First-principles data

GeHfO4 (P21/c) was studied in DFT-r2SCAN, where its mean atomic volume equals 10.9 Å3/atom. As measured, GeHfO4 (I41/a) has a volume of 10.34 Å³/atom (diffraction).

Within MS2, LiCo3C (Pm-3m) (spins ferromagnetic) (remark: doubtful) is found to have a mean atomic volume of 10.7 Å3/atom.

Cr3O8V2 (P21) was studied in PBE+U, where its mean atomic volume equals 11.4 Å3/atom.

AsGa3NP (Cm) (-0.5% (001) biaxial strain) was studied in PET-MAD-S 1.6 (machine-learned potential), where its mean atomic volume equals 17.5 Å3/atom.

Within PET-MAD-S 1.6 (machine-learned potential), TaMoCN (R3m) is found to have a mean atomic volume of 10.8 Å3/atom.

Within MACE-MPA-0 (machine-learned potential), CrCuSe4Ti (Ima2) (remark: doubtful) is found to have a mean atomic volume of 20.7 Å3/atom.

Within DFT-r2SCAN, O6PbSnSr2 (Fm-3m) is found to have a mean atomic volume of 14.3 Å3/atom.

Within DFT-PBEsol, Sc5In2N7 (I4/mmm) (at 6 GPa) is found to have a mean atomic volume of 11.3 Å3/atom.